SrFe2Se4 (I4/m), under biaxial strain of +0.8% in the (001) plane
functional: SevenNet-0 (machine-learned potential)
atomic volume: 24.1 A^3/atom

LaScNb2Si2 (Ima2)
functional: HSE
atomic volume: 21.0 A^3/atom

ScMnCl5 (C2/c)
functional: GGA-PBEsol
atomic volume: 27.3 A^3/atom

UPd2Sn2 (I4/mmm)
functional: GGA-PBEsol
atomic volume: 21.0 A^3/atom

Mn2Cr3AlS8 (R-3m)
functional: r²SCAN+rVV10
atomic volume: 18.2 A^3/atom

InGa3PSb3 (Amm2), under biaxial strain of -3% in the (100) plane
functional: PET-MAD-S 1.6 (machine-learned potential)
atomic volume: 26.8 A^3/atom

Ti2SnPtS8 (P2/m), under biaxial strain of +0.5% in the (001) plane
functional: GFN1-xTB (tight binding)
remark: doubtful: it relaxed to a cell whose proportions differ from the given one's by over 8%
atomic volume: 16.7 A^3/atom

Cd2LaInSi (I4mm)
functional: PET-MAD-S 1.6 (machine-learned potential)
atomic volume: 23.5 A^3/atom

NaGdRuH6 (F-43m)
functional: SCAN+rVV10
atomic volume: 9.5 A^3/atom

nitrogen dioxide (NO2) (P21/c)
functional: r²SCAN+rVV10
atomic volume: 11.8 A^3/atom
measured: volume 13.54 Å³/atom (228 K, diffraction)

Mg3Y2CuAu (P1)
functional: r²SCAN
atomic volume: 23.2 A^3/atom

MgPd6Ga (P4/mmm)
functional: MACE-MPA-0 (machine-learned potential)
atomic volume: 15.6 A^3/atom

lead dioxide (PbO2) (I41/amd)
functional: HSEsol
atomic volume: 15.3 A^3/atom
measured: PbO2 (P42/mnm): volume 13.88 Å³/atom (diffraction)

C3H6N8O (P21/c), at 4 GPa
functional: r²SCAN+rVV10
atomic volume: 8.0 A^3/atom
measured: C3H6N8O (P21/c) at ambient pressure: volume 9.62 Å³/atom (116 K, diffraction)

bismuth oxide (Bi2O3) (P-421c)
functional: PET-OMat-S+D3(BJ) (machine-learned potential)
atomic volume: 16.9 A^3/atom
measured: volume 16.91 Å³/atom (diffraction)

TiPt5P (P4/mmm), under biaxial strain of +3% in the (001) plane
functional: GGA-PBEsol
atomic volume: 15.4 A^3/atom

diamond (carbon)
functional: WC
atomic volume: 5.7 A^3/atom
measured: volume 5.67 Å³/atom (diffraction)

C14H8O2 (P21/c), at 0.5 GPa
functional: HSE06+D3
atomic volume: 9.4 A^3/atom
measured: C14H8O2 (P21/c) at ambient pressure: volume 10.00 Å³/atom (diffraction)

AsOF (Cc), under biaxial strain of +1% in the (100) plane
functional: PET-OMat-S+D3(BJ) (machine-learned potential)
atomic volume: 17.1 A^3/atom

B2 MgLa
functional: HSE
atomic volume: 31.8 A^3/atom
measured: volume 31.29 Å³/atom (diffraction)

Ta2Co2AlAs (I-42d)
functional: vdW-DF2
atomic volume: 16.6 A^3/atom

CdHg2S2Se (Cmc21)
functional: GGA-PBEsol
atomic volume: 26.4 A^3/atom

Ba2SrY3Ag3In3 (Imm2)
functional: SevenNet-0 (machine-learned potential)
atomic volume: 30.5 A^3/atom

NiCo3Ge3Si (R3), under biaxial strain of -0.8% in the (10-10) plane
functional: r²SCAN
atomic volume: 11.6 A^3/atom

Nb5WC3N3 (P3m1)
functional: PET-OMat-S (machine-learned potential)
atomic volume: 11.3 A^3/atom

TaNb3O8F4 (Pmm2)
functional: PET-MAD-S 1.6 (machine-learned potential)
atomic volume: 15.2 A^3/atom

Mn2RuSn (F-43m), parallel magnetic moments
functional: GGA-PBEsol
atomic volume: 14.7 A^3/atom

cesium uranyl chloride (Cs2UO2Cl4) (C2/m), under biaxial strain of +3% in the (010) plane
functional: PET-OMat-S+D3(BJ) (machine-learned potential)
atomic volume: 30.4 A^3/atom
measured: unstrained Cs2UO2Cl4 (C2/m): volume 28.39 Å³/atom (20 K, diffraction)

Y3Zn2Ga (P-3m1), under biaxial strain of +0.8% in the (0001) plane
functional: GGA-PBEsol
atomic volume: 22.2 A^3/atom

CaPS3 (R-3), under uniaxial strain of +1.5% in the [1-100] direction
functional: rev-vdW-DF2
atomic volume: 23.7 A^3/atom

ZnZrF6 (R-3)
functional: HSE
atomic volume: 16.4 A^3/atom

CoAu4Cu5 (P3m1)
functional: GGA-PBEsol
atomic volume: 14.1 A^3/atom